Calculations on molybdomenite (lead(II) selenite) with DFT (LDA) yield a volume per atom of 15 Å^3/atom. Measurements on it find a volume of 16.00 Å³/atom (diffraction).
Calculations on the ordered Sn0.5Si0.5O2 (010) surface (space group Cmmm) (13.0 Å film) with DFT-r2SCAN yield an EA of 5.3 eV.